DFT results

Compound, Symmetry, System, Method, Result, expt.
WCl₆, R3̄, -, rVV10, E_form -1.08 eV/atom, formation enthalpy = -602.5 kJ/mol (298 K)
Ruddlesden-Popper Sr₂TiO₄, I4/mmm, -, DFT-PBEsol, E_form -3.15 eV/atom, "formation enthalpy = -2288 kJ/mol (298 K, Kubaschewski's thermochemical tables)"
β-Ba₂TiO₄, -, -, DFT-r2SCAN, E_form -3.30 eV/atom, "formation enthalpy = -2243 kJ/mol, or -3.321 eV per atom"
H₃PO₄, P2₁/c, -, DFT-PBE, computed VBM–CBM gap 5.91 eV, -
A15 V3Si, Pm-3n, -, DFT-r2SCAN, lattice constant a 4.686 Å, a = 4.712 Å
Tl₂BiP₂S₇, C2/c, -, DFT-HSE06, E_form -0.43 eV/atom, -
rhombohedral SbI₃, -, based on the r²SCAN-rVV10 crystal structure, an optimally tuned hybrid with spin-orbit coupling, computed min. direct gap 2.65 eV, band gap = 2.2 eV
MgB₄, Pnma, -, revPBE+D3, lattice constant a 5.356 Å; cell length b 4.345 Å; c-axis length 7.382 Å, "a = 5.464, b = 4.428, c = 7.472 Å (diffraction, on the paper's own axes)"
orthorhombic Cd₂SnO₄, -, -, DFT-PBE, atomic volume 13.2 Å^3/atom, volume = 12.51 Å³/atom (diffraction)
Ni₂VGa, Fm3̄m, -, rev-vdW-DF2, atomic volume 12.0 Å^3/atom, volume = 12.23 Å³/atom (diffraction)
Zn₂MoO₄(SeO₃), P2₁, with r2SCAN cell and atomic positions, QSGW with the vertex, computed VBM–CBM gap 7.03 eV, -
Ca(OH)2, P-3m1, -, MS2, bulk elastic modulus 35 GPa, bulk modulus = 33 GPa